Simulation summary

r2SCAN meta-GGA predicts that Sn8Cu2AuAg [#139] has a wavenumber of the lowest-lying optical phonon at the Brillouin zone centre (negative if imaginary) of 42.62 cm-1. HSEsol gives InRaO6I [#149] (in the unit cell of RaAlO6I) a calculated band gap of 4.5 eV. DFT (PBEsol) predicts that In5SnSb3Te [P1] (-1.2% uniaxial strain along [010]) (remark: without LO-TO splitting) has a highest-frequency Γ mode without LO–TO splitting of 188 cm-1. TM predicts that W has a mean atomic volume of 16 Å³/atom. Experiment gives it a volume of 15.85 Å³/atom (298 K, diffraction). MACE-MPA-0 (machine-learned potential) predicts that MoHfCN [#174] has a bulk modulus B0 of 210 GPa. HISS gives LuYO3 [#62] (+1.5% biaxial strain parallel to (001)) a calculated smallest direct gap of 6.905 eV. PET-OMat-S (machine-learned potential) predicts that Ta2VMnCo2 [C2/m] has a wavenumber of the lowest-lying optical phonon at the Brillouin zone centre (negative if imaginary) of 105.4 cm-1. DFT (PBEsol) gives AlGa5N4Sb2 [#156] a heat of formation of -0.3 eV per atom. DFT (PBEsol) gives Tl3TeBr [#12] (+1.5% biaxial strain parallel to (100)) (remark: without LO-TO splitting) a highest-frequency Γ mode without LO–TO splitting of 104 cm-1. optB86b-vdW gives YGe3 [#63] (-1% strain applied along the [010] axis) an average DOS within approximately ±0.2 eV of the Fermi level of 0.319 states/eV per atom. HISS gives Lu2AsBi [#166] a wavenumber of the lowest-lying optical phonon at the Brillouin zone centre (negative if imaginary) of 84.83 cm-1. HSE06 hybrid DFT gives Mo2HfTaP4 [#25] a mean atomic volume of 15 Å³/atom. DFT (PBEsol) gives Ir2AgZn3 [Cmmm] a mean atomic volume of 14 Å³/atom. HSE06 hybrid DFT predicts that Rb2ZnCl2Br2 [I4/mmm] has a wavenumber of the lowest-lying optical phonon at the Brillouin zone centre (negative if imaginary) of -36.79 cm-1. r2SCAN meta-GGA gives MoNb4 [#87] (+0.5% biaxial strain parallel to (001)) a perpendicular strain ε⊥ along the (001) normal of -0.533 %. HSE06 hybrid DFT gives Zr2Se [P4/nmm] a calculated band gap of 0.0 eV.